First-principles data

| formula | symmetry | case | method | remark | result | measured |
|---|---|---|---|---|---|---|
| SnTi2Sr3O9 | P4/mmm | - | DFT (PBE) | - | lattice parameter a 4.006 Å; unit-cell parameter c 11.97 Å; D_calc 5.370 g/cm3; mean nearest-neighbor separation 2.140 Å; shortest center-to-vertex distance in the O coordination polyhedron 1.941 Å; d_max from O to its first coordination shell 2.092 Å | - |
| BC2P | P2221 | ε_[100] = -2.4%, uniaxial | DFT (PBE) | - | lattice parameter a 3.959 Å; b lattice parameter 4.095 Å; unit-cell parameter c 4.055 Å; D_calc 3.324 g/cm3; mean nearest-neighbor separation 1.702 Å; shortest center-to-vertex distance in the C coordination polyhedron 1.651 Å | - |
| In2Al3B3N8 | Pm | - | r2SCAN meta-GGA | - | lattice parameter a 5.387 Å; b lattice parameter 2.981 Å; unit-cell parameter c 9.659 Å; D_calc 4.872 g/cm3; mean nearest-neighbor separation 1.729 Å; conventional unit cell angle β 90.12 degrees | - |
| ordered InTe0.125Se0.125S0.75 | Cm | -1% (010) biaxial strain | DFT (PBE) | - | lattice parameter a 9.952 Å; b lattice parameter 8.189 Å; unit-cell parameter c 11.75 Å; D_calc 5.000 g/cm3; mean nearest-neighbor separation 2.572 Å; shortest center-to-vertex distance in the Se coordination polyhedron 2.659 Å | - |
| ordered PbS0.5Se0.25Te0.25 | R3m | -2% (0001) biaxial strain | DFT (PBE) | - | lattice parameter a 4.293 Å; unit-cell parameter c 43.84 Å; D_calc 7.828 g/cm3; mean nearest-neighbor separation 3.044 Å; shortest center-to-vertex distance in the Pb coordination polyhedron 2.995 Å; d_max from Pb to its first coordination shell 3.234 Å | - |
| Sb2SeTe2 | - | sheet | DFT (PBEsol) | - | lattice parameter a 4.159 Å; mean nearest-neighbor separation 2.969 Å; vertical distance between the top and bottom atoms 7.019 Å | - |
| 2H-WSe2 | P63/mmc | at 6 GPa | PBE+D3(BJ) | - | lattice parameter a 3.222 Å; unit-cell parameter c 12.21 Å; D_calc 10.34 g/cm3; mean nearest-neighbor separation 2.516 Å; shortest center-to-vertex distance in the W coordination polyhedron 2.516 Å; d_max from W to its first coordination shell 2.516 Å | WSe2 (P63/mmc) at ambient pressure: a = 3.277, c = 12.947 Å (X-ray diffraction); WSe2 (hexagonal, P63/mmc) at ambient pressure: density = 9.2 g/cm³ (298 K) |
| cubic perovskite yttrium orthoaluminate | - | - | r2SCAN meta-GGA | - | lattice parameter a 3.681 Å; D_calc 5.456 g/cm3; mean nearest-neighbor separation 1.993 Å; smallest separation between any aluminum atom and another atom 1.841 Å | YAlO3 (Pnma): density = 5.37 g/cm³ (298 K, Ce-activated) |
| Co2NiGe6 | P-3m1 | at 6 GPa | DFT-LDA | - | lattice parameter a 3.892 Å; unit-cell parameter c 9.458 Å; D_calc 8.194 g/cm3; mean nearest-neighbor separation 2.355 Å; shortest center-to-vertex distance in the Ni coordination polyhedron 2.387 Å; d_max from Ni to its first coordination shell 2.417 Å | - |
| MoCr7N8 | Cm | +0.75% (001) biaxial strain | DFT (PBE) | doubtful | lattice parameter a 9.572 Å; b lattice parameter 5.529 Å; unit-cell parameter c 5.156 Å; D_calc 6.962 g/cm3; mean nearest-neighbor separation 1.987 Å; shortest center-to-vertex distance in the Mo coordination polyhedron 2.050 Å | - |
| Sn5Co6Eu3 | Immm | - | PBE+U | - | lattice parameter a 4.294 Å; b lattice parameter 10.48 Å; unit-cell parameter c 12.55 Å | - |
| AlGa5N6 | Cm | +2.4% (001) biaxial strain | DFT (PBE) | - | lattice parameter a 17.04 Å; b lattice parameter 3.280 Å; unit-cell parameter c 5.153 Å; D_calc 5.301 g/cm3; mean nearest-neighbor separation 1.963 Å; shortest center-to-vertex distance in the Al coordination polyhedron 1.920 Å | - |